DFT results

According to CHGNet 0.3.0 (machine-learned potential), Ta5NbC6 (Pmmm) (+3% biaxial strain in the (001) plane, other dimensions held) has an E_strain of 35.80 meV per atom and a half-trace of the in-plane stress tensor (compression negative) of 15.95 GPa. According to GW (G0W0 from PBE), Cu2InAlO4 (P-3m1) has a calculated E_g (direct) of 2.438 eV. At the GGA-PBEsol level, a two-dimensional (2D) nanosheet of HfSe2 (hafnium diselenide) (biaxial strain ε_∥ = -0.5%) shows an electron affinity (EA) of 5.6 eV. According to PW91, HgZn2Sn3P6 (P-4m2) (+2% equibiaxial strain in (110)) has an E_strain of 5.163 meV per atom and a half-trace of the in-plane stress tensor (compression negative) of 1.685 GPa. According to GGA-PBE, a two-dimensional (2D) nanosheet of InGaSe2 (uniaxial strain ε_xx = +1.6%, x ∥ shortest lattice vector) has an E_strain of 1.250 meV per atom and a uniaxial membrane stress (negative in compression) of 0.824 N/m. At the TPSS level, NbW2MoS8 (P3m1) shows a calculated VBM–CBM gap of 0.0 eV. At the PBE+U level, Cs6TiVO7 (Pc) shows a magnetic moment per atom of 0.1 μB/atom. At the revPBE level, Mn2SO4 (P2/c) (using the Zn2SO4 cell parameters) shows a magnetic moment per atom of 1.4 μB/atom. At the vdW-DF-cx level, RbCdSb (P4/nmm) shows a lowest ω_opt(Γ) (< 0 if imaginary) of 39.71 1/cm. At the PET-OMat-S+D3(BJ) (machine-learned potential) level, LiSbS2 (R-3m) (ε_[11-20] = +1%, uniaxial) shows a cell volume per atom of 20 Å³/atom. At the rSCAN level, TiWCu3Ni3 (Pmm2) (remark: doubtful: it includes the strain energy of another functional's geometry) shows an E_f of 0.1 eV per atom. According to GGA-PBEsol, MgCuZn (Imma) has a cell volume per atom of 15 Å³/atom. According to DFT-LDA, KLaTi2O6 (P4/mmm) has a calculated density of 5.342 g/cm3, a mean nearest-neighbour (NN) spacing of 2.074 Å, an a-axis length of 3.852 Å, a c-axis length of 7.747 Å and a mean bond length between the K site and its 12 nearest neighbours of 2.807 Å. At the PET-OMat-S (machine-learned potential) level, TiRuPtSi2 (I-4m2) shows a cell volume per atom of 15 Å³/atom. According to PET-OMAD-S (machine-learned potential), chalcopyrite cadmium germanium arsenide (I-42d) has a cell volume per atom of 25 Å³/atom. According to GGA-PBE, a two-dimensional (2D) nanosheet of GaTe (gallium telluride) has a mean nearest-neighbour (NN) spacing of 2.589 Å, a geometric thickness (center to center of the outermost atoms) of 5.014 Å, an a-axis length of 4.138 Å and a mean bond length between the Te site and its 3 nearest neighbours of 2.707 Å. At the GGA-PBE level, ZrTiC2 (R-3m) (remark: doubtful: it includes the strain energy of another functional's geometry) shows a relative energy vs. the C2/m polymorph of -14.16 meV per atom. At the PBE0 level, AgCrSe2 (R3m) shows a calculated VBM–CBM gap of 1.6 eV. As measured, AgCrSe2 (R3m) has a band gap of 0.5 eV (ordered layered phase, single crystal, optical conductivity from reflectivity). At the PET-OMat-S (machine-learned potential) level, ScAlN2 (R-3m) shows a cell volume per atom of 10 Å³/atom. According to WC, Co6PtNi (P-6m2) has a magnetic moment per atom of 1.4 μB/atom. At the GGA-PBEsol level, a two-dimensional (2D) nanosheet of NbWTe4 shows a work function of 5.0 eV. At the DFT-LDA level, Rb3CsCl3I (Pm-3m) (ε_[110] = -2%, uniaxial) shows an average electron effective mass of 0.37 m0. According to GGA-PBE, Te2V2O9 (Fdd2) (+2% equibiaxial strain in (001)) has a calculated VBM–CBM gap of 2.2 eV. Experiment gives Te2V2O9 (Fdd2) an optical gap of 2.0 eV (roughly, from the cutoff near 620 nm, at an unstated temperature, by optical transmission, on a single crystal). At the SevenNet-0 (machine-learned potential) level, Co3PtSiGe (Pm) shows a cell volume per atom of 12 Å³/atom. At the r²SCAN level, HfZr2VN4 (C2/m) shows an E_f of -1.8 eV per atom. According to Stillinger-Weber (force field), HgCd2S2Se (P3m1) (-2.4% equibiaxial strain in (0001)) has a cell volume per atom of 25 Å³/atom. According to GGA-PBE, LiPt (Pm-3m) has an a-axis length of 2.950 Å, a calculated density of 13.07 g/cm3 and a mean nearest-neighbour (NN) spacing of 2.555 Å. According to GGA-PBE, Cs6Cr2O5 (Cm) (ε_[100] = +0.5%, uniaxial) has an a-axis length of 7.743 Å, a b-axis lattice constant of 12.27 Å, a c-axis length of 7.571 Å, a calculated density of 4.612 g/cm3, a mean nearest-neighbour (NN) spacing of 2.394 Å and a minimum first-shell distance around Cr of 1.786 Å. According to GGA-PBEsol, a sheet of HfNI (-2% biaxial strain in its plane) has a lowest ω_opt(Γ) (< 0 if imaginary) of 61.87 1/cm. According to GGA-PBE, ZrTi3O8 (P-4m2) (external pressure of 12 GPa) has a calculated VBM–CBM gap of 2.0 eV. At the r²SCAN level, Bi2CrO5 (Cmc21) shows a magnetic moment per atom of 0.2 μB/atom. According to HSE06@PBE, Mo4S5Se3 (Pm) (under biaxial strain of -2.4% in the (001) plane, other dimensions fixed) has a calculated VBM–CBM gap of 1.2 eV.